DFT results

Q: What does r²SCAN give for Y₄Co₄Ga intermetallic [C2/m]?
A: The bulk modulus B_0 is 79 GPa.

Task: estimate the r²SCAN result for ZrBi [Cmcm].
Answer: bulk modulus B_0 89 GPa

Task: estimate the r²SCAN+U+rVV10 result for spinel magnesium chromite.
Answer: bulk modulus B_0 191 GPa
Measurements on it find a bulk modulus of 182.5 GPa (normal spinel, literature compression study).

Task: estimate the r²SCAN result for 2H-SiC [P63mc].
Answer: bulk modulus B_0 228 GPa
Experimentally, SiC (zinc-blende (B3, 3C), F-43m) has a bulk modulus of 221 GPa (powder, 300 K, in situ synchrotron XRD).

Task: estimate the r²SCAN+rVV10 result for the strontium niobium oxide Sr₃Nb₂O₈ [R-3].
Answer: bulk modulus B_0 91 GPa

Q: What does r²SCAN give for Ag₂GeMgTe₄ [I-42m]?
A: The bulk modulus B_0 is 42 GPa.

Q: What does r²SCAN+rVV10 give for ordered CdTe₀.₂₅S₀.₇₅ [Pmn2₁]?
A: The bulk modulus B_0 is 57 GPa.

Task: estimate the r²SCAN+rVV10 result for hexagonal tantalum disilicide.
Answer: bulk modulus B_0 199 GPa
When it is measured, the bulk modulus is 192.5 GPa (295 K, resonant ultrasound spectroscopy).

Task: estimate the r²SCAN result for B2 HfRu [Pm-3m].
Answer: bulk modulus B_0 209 GPa

Q: What does r²SCAN+rVV10 give for the lithium zinc sulfide Li₂ZnS₂ [P3m1]?
A: The bulk modulus B_0 is 47 GPa.

Q: What does r²SCAN+rVV10 give for cesium tellurate [Pnma]?
A: The bulk modulus B_0 is 25 GPa.

Q: What does r²SCAN give for Ag2MnGeSe4 [I-4]?
A: The bulk modulus B_0 is 53 GPa.

Q: What does r²SCAN+rVV10 give for white phosphorus [P-1]?
A: The bulk modulus B_0 is 10 GPa.
When P (black, Cmce) is measured, the bulk modulus is 30.4 GPa (298 K, isothermal).

Q: What does r²SCAN+rVV10 give for Pd2InSe3 [P-3m1]?
A: The bulk modulus B_0 is 65 GPa.

Task: estimate the r²SCAN result for the lithium scandium sulfide LiSc₃S₄ [Cmmm].
Answer: bulk modulus B_0 87 GPa

Task: estimate the GGA-PBEsol result for rock-salt yttrium monotelluride [Fm-3m].
Answer: bulk modulus B_0 69 GPa
In experiments on it, the bulk modulus is 67 GPa (powder, high-pressure energy-dispersive XRD).